Calculated properties

At the r2SCAN+rVV10 level, Tl2WO4 [P-3m1] shows a density of 8.08 g/cm³, an energy above competing phases of 12 meV/atom and a cohesive energy of 5.22 eV/atom. When Tl2WO4 (hexagonal) is measured, the density is 7.854 g/cm³.

According to r2SCAN, against HSE06's band edges, interstitial H in CdZnTe2 [R3m] has a defect's donor level, below the conduction-band bottom of 0.64 eV, a defect's acceptor level, above the valence-band top of 0.98 eV, a defect's deepest level, from the nearer band edge of 0.64 eV and a formation energy of interstitial H⁺ at the valence-band top of 1.08 eV.

At the DFT (LDA) level, GaTh2N2 [P4/nmm] shows an energy of formation of -1.41 eV per atom.

According to DFT-r2SCAN, Co3NiPt5 [C2] has a shear modulus of 93 GPa and a Young's modulus of 246 GPa.

According to r2SCAN+rVV10, Na2ScInS4 [R-3m] has an energy of formation of -1.58 eV per atom.

According to DFT-r2SCAN, Hf3N2 [Immm] has a net moment of 0.00 μB per atom.

According to GW (G₀W₀@r2SCAN), hexagonal Al4SiC4 (start: r²SCAN) has a calculated band gap of 2.20 eV. When it is measured, the band gap is 2.5 eV (hexagonal wurtzite-type Al4SiC4, phase modulated spectroscopic ellipsometry).

According to r2SCAN+rVV10, Mg3Mn(BF4)8 [P2/m] has a density of 2.55 g/cm³, an energy above competing phases of 9 meV/atom and a cohesive energy of 5.24 eV/atom.

At the r2SCAN+rVV10 level, Cd3ZnTe4 [I-42m] shows a density of 5.73 g/cm³, an energy above competing phases of 4 meV/atom and a cohesive energy of 2.46 eV/atom.

According to DFT-r2SCAN, Sc5Sb4Se(010) [Immm] has an adsorption energy of whole H2 in r2SCAN of -0.18 eV.

At the DFT-r2SCAN level, Pd3Te2 [I4132] shows a net moment of 0.00 μB per atom.

At the DFT-r2SCAN level, Fe5Zn3Sb [I4/m] shows a volume of 14.4 Å³ per atom.

According to r2SCAN+D4, Sc3Ta2S10 [C2/m] has a volume of 21.3 Å³ per atom.

At the DFT-r2SCAN level, PdAsTe [P213] shows an energy of formation of -0.31 eV per atom.

According to r2SCAN+rVV10, Ba2Sr2GeTe2 [I-4] has a density of 5.04 g/cm³ and a cohesive energy of 3.92 eV/atom.

At the the Hubbard-I limit (on PBEsol, with multiplets scaled to measurement) level, Yb2CrO6 [C2/c] shows a f ion's valence in the Hubbard-I limit of 3 and an energy to bring an electron from the filled bands into the f shell, in the Hubbard-I limit of 3.8 eV.